## alpha-CF4 (C2/c)
optB86b-vdW results
average volume per atom: 13.0 Å³/atom
measured: volume = 13.32 Å³/atom (diffraction)

## Co2FeRuS5 (I-4)
r2SCAN+rVV10 results
average volume per atom: 15.6 Å³/atom

## Ca5MgFe4(CO3)12 (P-1)
r²SCAN results
average volume per atom: 10.9 Å³/atom

## V6ZnSn (R-3m)
r²SCAN results
average volume per atom: 14.8 Å³/atom

## Ru2Ag3As5 (P2_1/c)
r2SCAN+rVV10 results
average volume per atom: 17.5 Å³/atom

## Rh2WO6 (P42/mnm)
HSE06 results
average volume per atom: 10.7 Å³/atom

## MgVSiO4 (P4122)
r²SCAN results
average volume per atom: 9.6 Å³/atom

## Tl2BaGeTe4 (I-42m)
r²SCAN results
average volume per atom: 35.6 Å³/atom